## HfTaZnGa in I-4m2
PET-OMAD-S (machine-learned potential) results
volume: 16.5 Å³/atom

## WSSe in P-3m1, biaxial ε_∥ = -1.6%, (0001) plane
DFT-LDA results
volume: 18.0 Å³/atom

## Y2Cu6B in Fm-3m
SevenNet-l3i5 (machine-learned potential) results
volume: 15.0 Å³/atom

## Li2ReBr4Cl2 in P-1
rVV10 results
remark: not the ground state
volume: 24.3 Å³/atom

## MgZnHg2S4 in Cm
GGA-PBEsol results
volume: 23.0 Å³/atom

## Ga2AlN3 in P3m1, at p = 10 GPa
r²SCAN results
volume: 10.6 Å³/atom

## inverse spinel Fe3O4, uniaxial strain ∥ [001]: -3%
r²SCAN results
volume: 10.7 Å³/atom
observed: unstrained Fe3O4 (Fd-3m): volume = 10.50 Å³/atom (diffraction)

## W2NbVTe8 in Imm2
r2SCAN+rVV10 results
volume: 26.4 Å³/atom

## FeGa2Si in P63/mmc
PET-OMat-S (machine-learned potential) results
volume: 13.9 Å³/atom

## As2S2Se in R-3m
r2SCAN+D3(BJ) results
volume: 21.1 Å³/atom

## hcp Pd in P63/mmc
DFT-LDA results
volume: 14.2 Å³/atom
observed: Pd (Fm-3m): volume = 14.71 Å³/atom (diffraction)

## SnFe3Ge2 in P6/mmm, uniaxial strain ∥ [11-20]: -1%
GGA-PBEsol results
volume: 14.5 Å³/atom

## Hg6SSe4Te in P3m1
r²SCAN results
volume: 29.9 Å³/atom

## Ta3Pb in Cmmm
r²SCAN results
remark: doubtful
volume: 19.0 Å³/atom

## Ag3InAl6 in P-3m1
SevenNet-l3i5 (machine-learned potential) results
remark: doubtful: it relaxed to a cell whose proportions differ from the given one's by over 8%
volume: 18.0 Å³/atom

## KTlSn2Br6 in R3
SOGGA results
volume: 35.8 Å³/atom